r2SCAN predicts that Li2AgVF6 [P21/c] has a calculated Eg sampled on the k-grid (possibly larger than the full-zone gap, set to 0 when less than 0.1 eV) of 1.03 eV. PBEsol predicts that AgAu2In [Pmm2] has a N(E) within ~0.2 eV of EF of 0.266 states/eV per atom and an average electron speed at the Fermi level of 11.24 10⁵ m/s. PBE gives Cd3P4Zn3 [P-43m] a volumetric mass density of 5.099 g/cm^3, a ⟨dNN⟩ of 2.568 Å, an a-axis length of 5.982 Å and an average Cd-site bond length (4 nearest neighbors) of 2.683 Å. r2SCAN gives AlHf2NbO8 [I-4] (remark: doubtful) a hole eff. mass (directional harmonic avg.) of 2.248 m0. LDA gives Ge3Sn [R3m] (+2% biaxial strain in the (11-20) plane) a N(E) within ~0.2 eV of EF of 0.084 states/eV per atom. r2SCAN predicts that Sn5Ge3 [Cm] (Cm order with 38% unlike pairs) has a volumetric mass density of 5.536 g/cm^3, a ⟨dNN⟩ of 2.650 Å, an a-axis length of 16.35 Å, a lattice parameter b of 4.403 Å, a unit-cell parameter c of 7.626 Å and an angle between the a and c axes of the conventional cell of 117.5 degrees. HSE06@PBE gives PbMg3S2Se2 [Cmmm] a calculated Eg of 1.9 eV. When unstrained Ge2Mo (Pnma) is measured, the volume is 15.65 Å³/atom (diffraction). PBEsol predicts that Ge2Mo [Pnma] (-1.5% biaxial strain in the (001) plane) has a V/N of 15 Å³/atom.